Fe2P-type Pt2Ge by r2SCANh -> a 6.685 Å, c-axis lattice parameter 3.561 Å; vs observed: a = 6.68, c = 3.53 Å (Fe2P type)
LuPd3 (space group Pm-3m) by OFR2 -> E_f -0.89 eV atom⁻¹
Eu3In2P4 (space group Pnnm) by B3LYP -> a 7.056 Å, b 16.260 Å, c-axis lattice parameter 4.326 Å; vs observed: a = 6.699, b = 16.097, c = 4.271 Å (90 K, diffraction, on the paper's own axes)
Ti3GeC2 (space group P63/mmc) by optB88-vdW -> E_f -0.92 eV atom⁻¹
chalcopyrite CdSiAs2, r2SCAN-D4 optimized structure by r²SCAN (remark: of the electrons alone, at long wavelengths) -> refractive index (RI) 3.36, birefringence δ 0.0161
NaInSe2 (space group R-3m), structure relaxed at the r²SCAN level by PBE0 -> theoretical band gap 2.50 eV
SrB4O7 (space group Pmn21) by revPBE -> a 10.909 Å, b 4.501 Å, c-axis lattice parameter 4.310 Å; vs observed: a = 10.706, b = 4.431, c = 4.237 Å (diffraction, on the paper's own axes)
green phase BaSm2CuO5 by PBE+D3 (remark: of the electrons alone, at long wavelengths) -> refractive index (RI) 2.59, birefringence δ 0.544
CsCl-type YMg by MS2 -> V/N 27.1 Å³ per atom; vs observed: volume = 27.37 Å³/atom (diffraction)
perovskite KNiF3 by MS2 -> bulk modulus 89 GPa; vs observed: bulk modulus = 83.41 GPa (perovskite, 298 K, isothermal, ultrasonic pulse)
RbPSe6 (space group Pca21) by PBE -> theoretical smallest direct gap 1.88 eV
huntite-type YAl3(BO3)4 by BLYP -> isotropic shear modulus 83.9 GPa, E_iso 218 GPa, Poisson coefficient ν in the isotropic approximation 0.297, elastic constant C11 371 GPa, elastic constant C12 182 GPa, elastic constant C13 80.7 GPa; vs observed: C11 = 404.7 GPa (295 K, ultrasonic pulse-echo), C12 = 211.4 GPa (295 K, ultrasonic pulse-echo), C13 = 97.5 GPa (295 K, ultrasonic pulse-echo)
spinel ZnCo2O4, r2SCAN+U relaxed structure by r2SCANh -> theoretical smallest direct gap 3.18 eV; vs observed: ZnCo2O4 (Fd-3m): optical gap = 2.26 eV (film, optical transmission)
LaB6 (space group Pm-3m) by LAK -> V/N 10.4 Å³ per atom; vs observed: volume = 10.26 Å³/atom (diffraction)
Na2ZnSn2S6 (space group Fdd2) by vdW-DF2 -> a 13.387 Å, b 24.502 Å, c-axis lattice parameter 7.417 Å; vs observed: a = 12.951, b = 23.58, c = 7.285 Å (293 K, diffraction, on the paper's own axes)
Ba2HgS5 (space group Pnma) by PBEsol -> V/N 26.7 Å³ per atom; vs observed: volume = 27.67 Å³/atom (293 K, diffraction)
Al2W3O12 (space group Pbcn) by PBE (remark: without LO-TO splitting) -> highest-frequency Γ mode without LO–TO splitting 1020 1/cm
C14 TaMn2 by BEEF-vdW -> E_f -0.23 eV atom⁻¹; vs observed: formation enthalpy = -43 kJ/mol (give or take 0.026, by direct synthesis calorimetry)
zircon-type LuPO4 (space group I41/amd) by PBE0 -> a 6.825 Å, c-axis lattice parameter 5.953 Å; vs observed: a = 6.785, c = 5.947 Å (xenotime, single crystal, single-crystal X-ray diffraction)
SrGa2S4 (space group Fddd) by HSE06 -> theoretical band gap 4.00 eV; vs observed: band gap = 4.4 eV (orthorhombic)
CaO by BLYP (remark: without LO-TO splitting) -> highest-frequency Γ mode without LO–TO splitting 247 1/cm; vs observed: highest zone-centre phonon = 295 cm⁻¹ (infrared dielectric response)
ScNi (space group Pm-3m) by BLYP -> E_f -0.60 eV atom⁻¹; vs observed: formation enthalpy = -89.3 kJ/mol (give or take 0.024, by direct synthesis calorimetry)
SrHI3O9 (space group P21/c) by PBE0 -> theoretical smallest direct gap 5.50 eV
RbInS2 (space group C2/c) by r2SCAN+D3 -> E_f -1.19 eV atom⁻¹
K2Mg(CO3)2 (space group R-3m) by PBEsol -> a 5.151 Å, c-axis lattice parameter 17.221 Å; vs observed: a = 5.154, c = 17.288 Å (single crystal, synchrotron single-crystal XRD)
phenacite-type Li2WO4 by vdW-DF3-opt2 -> E_f -2.41 eV atom⁻¹; vs observed: formation enthalpy = -1603.7 kJ/mol, or -2.3745 eV/atom (hexagonal, 298 K)
otavite (CdCO3) by r²SCAN -> cohesive energy 4.95 eV atom⁻¹
ZnS2 (space group Pa-3) by PBE+D3 -> E_f -0.45 eV atom⁻¹
orthorhombic BiTaO4 by PBEsol -> a 5.653 Å, b 11.751 Å, c-axis lattice parameter 4.970 Å; vs observed: a = 5.638, b = 11.773, c = 4.961 Å (diffraction, on the paper's own axes)
Tl2TeBr6 (space group P4/mnc) by PBE -> a 7.589 Å, c-axis lattice parameter 11.313 Å; vs observed: a = 7.468, c = 10.682 Å (diffraction)
Cs2AgBiBr6 (space group Fm-3m) by r2SCAN0 -> a 11.327 Å; vs observed: a = 11.29 Å (293 K, powder X-ray diffraction)
hcp Hf (space group P63/mmc) by vdW-DF2 -> bulk modulus 104 GPa; vs observed: bulk modulus = 109 GPa (hcp, polycrystal, 298 K)